Calculated properties

BaPtAuBiSb (space group P2_1/m) / r2SCAN+rVV10 / bismuth 6s occupation number per atom 1.8 / occupied Bi 6s band center relative to the Fermi level -11.13 eV / bismuth 6p occupation number per atom 3.4 / occupied Bi 6p band center relative to the Fermi level -3.38 eV / antimony 5s occupation number per atom 1.8 / occupied Sb 5s band center relative to the Fermi level -9.65 eV
PtAu2Zn2 (space group Cmmm) / DFT (r2SCAN) / Im ε_inter at ħω = 3 eV 11 / Im ε_inter at ħω = 5 eV 6.0
mercuric tellurite (space group P-1) / hybrid DFT (HSE06) / calculated direct gap Eg^dir 3.81 eV / calculated band gap including spin-orbit coupling 3.53 eV / calculated Eg^dir (with SOC) 3.80 eV
KBC3F5 (space group P2_1/c) / DFT (r2SCAN) / V/N 12.6 Å³/atom [experimental value: volume 12.63 Å³/atom (173 K, diffraction)]
LaZn4Ga3 (space group P4/mmm) / DFT (r2SCAN) / calculated bandgap 0.00 eV
FrGaCr2O8 (space group P-3) / r2SCAN+U / V/N 16.8 Å³/atom
HgIn2TeS3 (space group P1) / r2SCAN+rVV10 / dNN(In–S) 2.47 Å / dNN(Hg–S) 2.56 Å / dNN(Hg–Te) 2.76 Å
TlCeIn2Cl6 (space group R3) / r2SCAN+U / Tl-site Vzz 6.35 ×10²¹ V/m² / quadrupole asymmetry parameter for thallium 0.00
TaCo2B (space group P21/c) / DFT (r2SCAN) / tantalum 5d occupation number per atom 4.0 / occupied Ta 5d band center relative to the Fermi level -3.24 eV / cobalt 3d occupation number per atom 7.8 / occupied Co 3d band center relative to the Fermi level -2.50 eV / boron 2p occupation number per atom 2.8 / occupied B 2p band center relative to the Fermi level -4.36 eV
CrMnB4 (space group Immm) / DFT (r2SCAN) / V/N 7.9 Å³/atom
Sr6AmO8 (space group Fm-3m) / DFT (r2SCAN) / Sr-site Vzz 5.57 ×10²¹ V/m² / quadrupole asymmetry parameter for strontium 0.93 / unsigned quadrupole coupling constant (QCC) of Sr 41.1 MHz / highest Sr NQR frequency 6.34 MHz
As2Se2S (space group C2/m) / r2SCAN+rVV10 / mean Bader basin volume V_Bader of As 18.4 Å3 / mean Bader basin volume V_Bader of Se 27.8 Å3 / mean Bader basin volume V_Bader of S 26.2 Å3
La2NF (space group R-3m) / DFT (r2SCAN) / dNN(La–N) 2.53 Å / dNN(La–F) 2.75 Å
Cs2LiLaF6 (space group Fm-3m) / hybrid DFT (HSE06) / calculated direct gap Eg^dir 9.41 eV / calculated band gap including spin-orbit coupling 9.13 eV
Sc3IrAg2 (space group Cmmm) / DFT (r2SCAN) / spectral position of the reflectivity minimum 470 nm / reflectance at the dip 30 %
ScNi4Ge2 (space group P42/mnm) / DFT (r2SCAN) / dNN(Ni–Ge) 2.34 Å / dNN(Sc–Ge) 2.81 Å